First-principles data

compound & space group & case & method & remark & result & experiment \\
\hline
ordered AlP$_{0.25}$As$_{0.75}$ & Pm & - & GFN1-xTB (tight binding) & - & Hill-averaged shear modulus G$_{H}$ 30.53 GPa; E$_{Hill}$ 79.67 GPa; ν$_{VRH}$ 0.305; H$_{V}$ (empirical estimate) 4.610 GPa; longitudinal sound speed in the polycrystalline material 5.567 km/s; polycrystalline transverse sound velocity 2.951 km/s & - \\
MgSnSiGeN$_{4}$ & Cm & biaxial ε$_{∥}$ = -1%, (001) plane & GGA-PBEsol & - & conduction-band effective mass 0.56 m₀ & - \\
rock-salt SnTe & Fm-3m & - & PET-OMAD-S (machine-learned potential) & - & K$_{0}$ 43 GPa & bulk modulus = 45.7 GPa (cubic, single crystal, 80 K, from single-crystal elastic constants) \\
TiSi & Cmmm & ε_[001] = -2.4%, uniaxial & r²SCAN & - & electronic density of states near the Fermi level (within about 0.2 eV) 0.532 states/eV per atom; mean Fermi velocity ⟨v$_{F}$⟩ 4.859 10⁵ m/s & - \\
PtVTe$_{4}$ & P2/m & ε_[001] = -1.5%, uniaxial & DFT-LDA & - & electronic density of states near the Fermi level (within about 0.2 eV) 0.672 states/eV per atom; spin polarization near E$_{F}$ 54.53 %; largest atomic spin magnetic moment 1.626 μB & - \\
1T-ZrS$_{2}$ & - & using the ZrSe$_{2}$ cell parameters & PBE+D3(BJ) & without LO-TO splitting & highest optical phonon frequency at Γ 303 cm⁻¹ & unstrained ZrS2 (P-3m1): highest zone-centre phonon = 335 cm⁻¹ (Raman at room temperature) \\
InGaNAs & P3m1 & +1.2% uniaxial strain along [1-100] & GGA-PBEsol & - & mean transverse normal strain -0.340 % & - \\
K$_{2}$Te & Fm$\bar{3}$m & - & r²SCAN & - & calculated minimum direct energy gap 2.640 eV & - \\
cubic perovskite RuCaO$_{3}$ & - & at 2.5 gigapascals & BLYP & - & electronic density of states near the Fermi level (within about 0.2 eV) 0.473 states/eV per atom; spin polarization near E$_{F}$ -3.90 %; largest atomic spin magnetic moment 1.227 μB & - \\
delta-VN & - & - & DFT-LDA & - & electronic density of states near the Fermi level (within about 0.2 eV) 0.834 states/eV per atom; mean Fermi velocity ⟨v$_{F}$⟩ 4.379 10⁵ m/s & - \\
V$_{2}$CaO$_{6}$ & C2/m & at 3 gigapascals & GGA-PBE & - & minimum optical phonon frequency ω$_{min}$ at the Γ point (imaginary modes negative) 96.40 cm⁻¹; average high-frequency dielectric constant 4.315; static refractive index n(0) averaged over directions 2.077 & - \\
ordered Sn$_{0.125}$Si$_{0.875}$C & Pm & +3% [010]/[100] shear strain & GGA-PBEsol & - & calculated minimum direct energy gap 1.508 eV & - \\
MgBaNa$_{2}$PNO$_{8}$ & P3 & ε_[11$\bar{2}$0] = +3.6%, uniaxial & rev-vdW-DF2 & - & conduction-band effective mass 0.57 m₀ & - \\
Sc$_{3}$Ga$_{5}$BAl$_{3}$N$_{12}$ & P31m & biaxial ε$_{∥}$ = -3%, (10$\bar{1}$0) plane & r²SCAN & - & V/N 10.9 Å³ per atom & - \\
B$_{2}$NP & P$\bar{3}$m1 & at 3 gigapascals & r²SCAN+rVV10 & - & electronic density of states near the Fermi level (within about 0.2 eV) 0.088 states/eV per atom & - \\
AlBN$_{2}$ & R3m & biaxial ε$_{∥}$ = +0.5%, (0001) plane & GGA-PBE & without LO-TO splitting & highest optical phonon frequency at Γ 1005 cm⁻¹ & - \\
LiBrF & I4/mmm & - & DFT-LDA & without LO-TO splitting & highest optical phonon frequency at Γ 492 cm⁻¹ & - \\
TaYO$_{4}$ & P$\bar{4}$m2 & at 9 gigapascals & optB88-vdW & - & V/N 11.0 Å³ per atom & TaYO4 (P2/c) at ambient pressure: volume = 12.22 Å³/atom (diffraction) \\
ZnP$_{4}$ & P2$_{1}$/c & - & revTPSS & doubtful: it includes the strain energy of another functional's geometry & formation enthalpy -0.07 eV per atom & - \\
GaCr$_{4}$SiC$_{2}$ & P$\bar{6}$m2 & - & RPBE & doubtful: it includes the strain energy of another functional's geometry & formation enthalpy -0.11 eV per atom & - \\
body-centered cubic Mo & - & - & PBE+SOC & - & electronic density of states near the Fermi level (within about 0.2 eV) 0.632 states/eV per atom; mean Fermi velocity ⟨v$_{F}$⟩ 7.753 10⁵ m/s & - \\
MgSiN$_{2}$ & P3m1 & - & PET-OMAD-S (machine-learned potential) & - & C$_{44}$ 64.22 GPa; ν$_{VRH}$ 0.271; longitudinal sound speed in the polycrystalline material 9.387 km/s; polycrystalline transverse sound velocity 5.263 km/s; Debye temperature derived from elastic moduli 786.8 K & MgSiN2 (Pna21): Poisson's ratio = 0.237 (ceramic), longitudinal speed of sound = 10.33 km/s (polycrystal), transverse speed of sound = 5.99 km/s (polycrystal), Debye temperature = 900 K (polycrystal, from elastic constants) \\
ordered Sn$_{0.25}$Si$_{0.25}$Ge$_{0.5}$ & P3m1 & ε_[11$\bar{2}$0] = -1.2%, uniaxial & GFN1-xTB (tight binding) & - & minimum optical phonon frequency ω$_{min}$ at the Γ point (imaginary modes negative) 27.83 cm⁻¹ & - \\
wurtzite MgSe & P63mc & - & GGA-PBEsol & - & V/N 26.1 Å³ per atom & - \\